Computed values

- wurtzite aluminum arsenide, -1.2% uniaxial strain along [11-20]: HSE06@PBE computed band gap 2.27 eV [lab value: unstrained AlAs (F-43m): band gap = 2.16 eV (approximate)]
- NaInPI (R3m): PET-OMat-S (machine-learned potential) ΔH_f -0.55 eV/atom
- Ga3P2As (Imm2): DFT-LDA (remark: doubtful: it includes the strain energy of another functional's geometry) ΔH_f -0.36 eV/atom
- Ca2Fe2PbO7 (Cmc21): r2SCAN meta-GGA net spin moment 0.00 μB/atom
- Ca3PCl3 (Pm-3m): PBEsol+D3(BJ) electron effective mass m* 0.45 m_0
- N3 Ta2 W1 (P6̄): PW91 V/N 11.4 Å³/atom
- rhombohedral Sb (R-3m): PBE+D3 V/N 31.4 Å³/atom [lab value: volume = 30.20 Å³/atom (diffraction)]
- Al2 O6 Sr1 Zr1 (I4̄2m): GGA-PBEsol ΔH_f -3.15 eV/atom
- 4H-silicon carbide: DFT-LDA V/N 10.1 Å³/atom [lab value: SiC (R3m): volume = 10.33 Å³/atom (diffraction)]
- Ge2 Ta1 Zr1 (Pmm2), at 2.5 GPa: DFT-LDA V/N 17.0 Å³/atom
- aluminum (Ia3̄d): DFT-LDA V/N 22.6 Å³/atom [lab value: Al (Fm-3m): volume = 16.60 Å³/atom (diffraction)]
- S4 Se3 Zn7 (R3m), R3m order with 43% unlike pairs: PBE0 computed E_g (direct) 3.309 eV
- AgAuS (Fddd), +1.2% biaxial strain in the (001) plane: GGA-PBEsol strain energy 0.549 meV/atom, average of the two in-plane principal stresses (tension taken as positive) 0.412 GPa
- FeB-type hafnium monosilicide, +2% uniaxial strain along [100]: r2SCAN meta-GGA V/N 17.0 Å³/atom [lab value: unstrained HfSi (Pnma): volume = 16.97 Å³/atom (diffraction)]
- boron nitride (P6̄m2): DFT-LDA electron effective mass m* 0.77 m_0
- silver (R3̄m): GGA-PBE density of states within about 0.2 eV of the Fermi energy 0.274 states/eV per atom
- C1 Ge3 (R3m): GGA-PBE V/N 17.8 Å³/atom
- bismuth oxide (P3̄m1), at 1.5 GPa: PET-OMAD-S (machine-learned potential) V/N 15.0 Å³/atom [lab value: Bi2O3 (P-421c) at ambient pressure: volume = 16.91 Å³/atom (diffraction)]
- BiSbS2 (P3m1): r2SCAN+rVV10 density of states within about 0.4 eV of the Fermi energy 0.103 states/eV per atom
- Be3 O3 Se1 Zn1 (Pm), -0.75% uniaxial strain along [100]: HSE06@PBE computed band gap 1.35 eV
- Au1 Ga1 S1 Te1 (Fmmm): GGA-PBEsol ΔH_f 0.06 eV/atom
- ordered Sn₁.₅GeSi₀.₅N₄ (Pm): GGA-PBEsol V/N 14.1 Å³/atom
- magnesium oxide (R3̄m), +0.5% biaxial strain in the (0001) plane: rigid-ion Morse (force field) V/N 9.7 Å³/atom [lab value: unstrained MgO (Fm-3m): volume = 9.34 Å³/atom (diffraction)]
- As1 Ge2 S5 V1 (P3m1): DFT-LDA maximum spin magnetic moment on a single atom 1.868 μB
- ordered Ti₀.₅Hf₀.₅ (Pmm2): GGA-PBEsol a 2.986 Å, unit-cell edge length b 4.707 Å, c 8.147 Å, density 9.849 g/cm^3, avg. NN distance r_NN 2.789 Å, smallest separation between any titanium atom and another atom 2.658 Å
- TaTi2N3 (Cm): r2SCAN meta-GGA density of states within about 0.2 eV of the Fermi energy 0.654 states/eV per atom
- CdZnCl4, sheet: GGA-PBEsol computed band gap 3.90 eV
- Ca1 La1 O6 Ru2 (Fm3̄m): revPBE density of states within about 0.2 eV of the Fermi energy 0.495 states/eV per atom, spin polarisation near the Fermi level -48.64 %, maximum spin magnetic moment on a single atom 1.197 μB
- α-silicon nitride: HSE06 hybrid DFT computed E_g (direct) 6.170 eV [lab value: optical gap = 5.6 eV (powder, diffuse reflectance edge)]
- Hf1 Ta1 (C2/m): GGA-PBEsol density 15.36 g/cm^3, avg. NN distance r_NN 2.827 Å, a 10.17 Å, unit-cell edge length b 4.767 Å, c 5.896 Å, lattice angle β of the conventional cell 125.4 degrees
- B2 La1 O6 Sc1 (R3̄), +1.5% uniaxial strain along [11-20], other dimensions held: GGA-PBEsol (remark: doubtful) direction-averaged hole mass m_h (harmonic mean) 1.819 m_0
- Al2 Ga3 In1 N6 (Cm), -1% uniaxial strain along [010]: GGA-PBEsol largest Al–ligand distance in the first coordination shell 1.937 Å, average transverse strain 0.247 %